* MgAl (R-3m): GGA-PBE volume per atom 19.6 A^3/atom
* rhombohedral Mg2TiZrO6 (R3): MACE-MPA-0 (machine-learned potential) VRH shear modulus G 75.37 GPa, Young's modulus E in the Hill approximation 192.8 GPa, stiffness matrix element C11 282.5 GPa, stiffness matrix element C12 123.5 GPa, stiffness matrix element C13 75.58 GPa, stiffness matrix element C33 219.3 GPa
* tetragonal MgZn2Te3 (P-4m2), +6.75% shear deformation between [100] and [001]: GGA-PBEsol me* 0.11 m₀
* tetragonal CsO2 (I4/mmm), P = 6 GPa: GGA-PBEsol calculated E_gap 0.00 eV
* NiIn2S4 (Fd-3m), -2.25% uniaxial strain along [111]: GGA-PBEsol cell parameter a 10.34 Å, density ρ 5.006 g/cc, average nearest-neighbor distance ⟨dNN⟩ 2.315 Å, shortest S–neighbor distance in the first coordination shell 2.189 Å, maximum first-shell S–neighbour separation r_max 2.206 Å, mean ε_trans 0.715 % [observed: unstrained NiIn2S4 (spinel, Fd-3m): a = 10.464 Å, density 4.794 g/cm³ (X-ray density)]
* cubic Nb4AlTe8 (F-43m), -3% equibiaxial strain in (111): optB88-vdW volume per atom 27.1 A^3/atom
* hexagonal CaZrCo10 (P6/mmm): r²SCAN (remark: doubtful: it includes the strain energy of another functional's geometry) formation energy from the elements -0.01 eV/atom
* trigonal Mg5HgS6 (P3m1): LDA formation energy from the elements -1.24 eV/atom
* HfS2, two-dimensional structure, +4% uniaxial strain along the shortest lattice vector, other dimensions fixed: GGA-PBEsol calculated direct gap Eg,dir 1.757 eV
* monoclinic Cd2Sn2GeO8 (C2/m): GGA-PBEsol volume per atom 13.7 A^3/atom
* orthorhombic Pd2GeSi (Pmm2): PET-OMat-S (machine-learned potential) (remark: without LO-TO splitting) highest optical phonon frequency at Γ 306 1/cm
* alpha-MoTe2: LDA (remark: without LO-TO splitting) highest optical phonon frequency at Γ 291 1/cm [observed: highest zone-centre phonon 290 cm⁻¹ (micro-Raman)]
* monoclinic LiAg2 (P2/m), uniaxially strained by +1.5% along [010]: SevenNet-l3i5 (machine-learned potential) volume per atom 16.8 A^3/atom
* monoclinic WSiC2 (Cm), -1.6% equibiaxial strain in (001): r²SCAN maximum first-shell Si–neighbour separation r_max 1.935 Å, strain perpendicular to the (001) plane 0.905 %
* orthorhombic Ga4P2AsSb (Pmm2), +2% (100) biaxial strain, out-of-plane dimension fixed: SevenNet-0+D3(BJ) (machine-learned potential) E(ε) − E(0) 8.683 meV atom⁻¹, ⟨σ∥⟩ (tension positive) 2.964 GPa
* hexagonal Co2AgAu (P-6m2), uniaxially strained by +0.75% along [1-100]: GGA-PBEsol density of states N(E) averaged over approximately EF ± 0.2 eV 1.223 states/eV per atom, degree of spin polarisation around EF -74.85 %, maximum local spin moment 1.862 Bohr magnetons, E(ε) − E(0) 0.367 meV atom⁻¹, uniaxial stress (tension positive) 1.124 GPa
* tetragonal RuCoNi (I4mm): GGA-PBE density ρ 10.20 g/cc, average nearest-neighbor distance ⟨dNN⟩ 2.516 Å, cell parameter a 2.583 Å, unit-cell parameter c 10.67 Å, Ru-site bond length averaged over the 12 nearest neighbours 2.574 Å
* wurtzite InP (P63mc): PBEsol+D3(BJ) lowest optical phonon frequency at Γ (imaginary shown as negative) 47.41 1/cm
* tetragonal ZrSiTe (P4/nmm): LDA (remark: without LO-TO splitting) highest optical phonon frequency at Γ 340 1/cm
* monoclinic InTaSe4 (P2/m): MACE-MPA-0 (machine-learned potential) (remark: doubtful: it includes the strain energy of another functional's geometry) formation energy from the elements -0.54 eV/atom
* monoclinic ZrTiO4 (P21), uniaxially strained by +3% along [010]: LDA cell parameter a 4.837 Å, b-axis lattice constant 5.181 Å, unit-cell parameter c 5.001 Å, density ρ 5.445 g/cc, average nearest-neighbor distance ⟨dNN⟩ 1.994 Å, shortest Zr–neighbor distance in the first coordination shell 2.026 Å [observed: unstrained ZrTiO4 (orthorhombic, Pbcn): density 5.15 g/cm³ (theoretical density from unit cell)]
* Cd (Im-3m): r²SCAN density ρ 8.454 g/cc, average nearest-neighbor distance ⟨dNN⟩ 3.061 Å, cell parameter a 3.535 Å, shortest Cd–X distance (X any atom) 3.061 Å [observed: Cd (γ): density 8650 kg/m³]
* AuCu3-type LaPd3, -3% equibiaxial strain in (001): GGA-PBEsol density ρ 10.97 g/cc, average nearest-neighbor distance ⟨dNN⟩ 2.847 Å, shortest La–neighbor distance in the first coordination shell 2.847 Å, maximum first-shell La–neighbour separation r_max 2.937 Å, strain perpendicular to the (001) plane 3.074 %
* trigonal S (P3121): LAK (remark: doubtful: it relaxed to a cell whose proportions differ from the given one's by over 8%; without LO-TO splitting) highest optical phonon frequency at Γ 495 1/cm [observed: S (Fddd): highest zone-centre phonon 476.8 cm⁻¹ (vibrational spectroscopy below 20 K)]
* trigonal MoNbCN (P3m1): GGA-PBE calculated E_gap 0.00 eV
* rhombohedral ZnSiN2 (R3m): PET-MAD-S 1.6 (machine-learned potential) volume per atom 10.4 A^3/atom
* orthorhombic HfZr2TiO8 (C222), -2% equibiaxial strain in (001): GGA-PBEsol maximum first-shell Ti–neighbour separation r_max 1.994 Å, strain perpendicular to the (001) plane 2.457 %
* rhombohedral ZrSiC2 (R3m): PET-OMAD-S+D3(BJ) (machine-learned potential) volume per atom 12.9 A^3/atom
* orthorhombic NbW (Cmmm): GGA-PBE formation energy from the elements -0.05 eV/atom
* TlGaSSe, sheet: GGA-PBE (remark: doubtful) ionization potential (IP) 5.25 eV
* tetragonal NiFe (P4/mmm), +4.5% shear deformation between [001] and [110]: GGA-PBE average nearest-neighbor distance ⟨dNN⟩ 2.465 Å, shortest Ni–neighbor distance in the first coordination shell 2.462 Å, maximum first-shell Ni–neighbour separation r_max 2.570 Å
* WC-type TaN: vdW-DF-cx density of states N(E) averaged over approximately EF ± 0.2 eV 0.035 states/eV per atom